DFT results

Experiment gives Rh3W (P63/mmc) a volume of 14.00 Å³/atom (diffraction).
Task: estimate the PET-MAD-S 1.6 (machine-learned potential) result for Rh3W (I4/mmm).
Answer: volume 14.1 Å³ per atom

Task: estimate the rev-vdW-DF2 result for N2S3O2 (C2/c).
Answer: volume 16.8 Å³ per atom

Q: What does r2SCAN+rVV10 give for NiCo2IrGe4 (Pm)?
A: The volume is 13.7 Å³ per atom.

Q: What does SevenNet-l3i5 (machine-learned potential) give for VCu2NaS4 (P-42m) (+2.4% uniaxial strain along [110])?
A: The volume is 24.9 Å³ per atom.

Experiment gives unstrained SnZnAs2 (I-42d) a volume of 25.04 Å³/atom (diffraction).
Q: What does N12 give for chalcopyrite SnZnAs2 (-1.5% biaxial strain in the (001) plane)?
A: The volume is 24.7 Å³ per atom.

In the lab, unstrained GaCuO2 (Pna21) shows a volume of 11.90 Å³/atom (293 K, diffraction).
Task: estimate the DFT-HSE06 result for β-GaCuO2 (-1.6% biaxial strain in the (010) plane).
Answer: volume 11.8 Å³ per atom

Q: What does HSE06+D3 give for Ge2S3H2 (R-3) (+0.75% biaxial strain in the (0001) plane)?
A: The volume is 21.9 Å³ per atom.

Task: estimate the DFT-PBEsol result for GaSnSiN3 (Cc).
Answer: volume 12.7 Å³ per atom

Experimentally, Mg2PN3 (Cmc21) has a volume of 10.87 Å³/atom (diffraction).
Task: estimate the LAK result for wurtzite-derived Mg2PN3.
Answer: volume 10.8 Å³ per atom

Q: What does DFT-HSE06 give for Rh3Li2NaS6 (R-3)?
A: The volume is 16.4 Å³ per atom.

Task: estimate the DFT-r2SCAN result for CuCo2Ti3 (P4/mmm).
Answer: volume 13.3 Å³ per atom

Task: estimate the WC result for NbZrSi2As2 (P4mm).
Answer: volume 16.8 Å³ per atom

Task: estimate the r2SCAN+rVV10 result for Mn3Al2Si (Cmmm).
Answer: volume 12.6 Å³ per atom

Q: What does SevenNet-l3i5 (machine-learned potential) give for AgLi5Se4 (C2/m)?
A: The volume is 22.9 Å³ per atom.

Task: estimate the r2SCAN-L result for Lu2GeSe (R-3m).
Answer: volume 23.3 Å³ per atom

Q: What does DFT-r2SCAN give for Ti2LuYO6 (P-3m1)?
A: The volume is 12.5 Å³ per atom.